First-principles data

compound  space group  method  volume [Å³ per atom]  observed
Sr4PdCu3  Pmm2  DFT-r2SCAN  28.1  -
KCuSe  P6₃/mmc  r2SCAN+rVV10  23.6  volume 24.06 Å³/atom (diffraction)
Sc₄PSe₃  Cmmm  DFT-r2SCAN  20.0  -
SmCu₄Be  P6̄m2  DFT-r2SCAN  14.3  -
Li₅Cu₇  C2/m  DFT-r2SCAN  12.2  -
Li₅Ba₂Cd₁₂  R3̄m  r2SCAN+rVV10  22.7  -
PdRh2Se4  C2/m  r2SCAN+rVV10  18.9  -
Zr₃Tc₂Ag  P4/mmm  r2SCAN+rVV10  18.4  -
Y8V7SiO32  I-4  B3LYP  12.0  -
YRuO₄  Pc  DFT-r2SCAN  12.0  -
Ni₈As  I4/mmm  DFT-r2SCAN  10.8  -
KInTe₂  I4/mcm  r2SCAN+rVV10  34.1  volume 33.53 Å³/atom (diffraction)
AlHf₃N₄  Pm3̄m  r2SCAN+rVV10  11.1  -
Sr₃Bi₂O  Pbam  DFT-r2SCAN  31.0  -
NaTiTaSi₂O₈(SO₄)  Cc  DFT-r2SCAN  13.5  -
Nb₄₈Si₁₅P  P1  DFT-r2SCAN  17.0  -
CaLa₄N₄  I4/m  DFT-r2SCAN  20.3  -
TiTaSe₄  P2/m  r2SCAN+D4  22.4  -
K2MgCl4  I4/mmm  r2SCAN+rVV10  26.5  -
Cu3Ni4HfV16O48  C2  DFT-HSE06  13.6  -
Sc₂AlSi  Amm2  r2SCAN+rVV10  19.5  -
GeF₄ (germanium(IV) fluoride)  I4̄3m  optB86b-vdW  16.2  volume 16.50 Å³/atom (diffraction)
AgCrZrS₄  Imma  r2SCANh  20.6  -
ordered Sc₃Te₀.₅Se₁.₅  P2₁/m  DFT-r2SCAN  22.4  -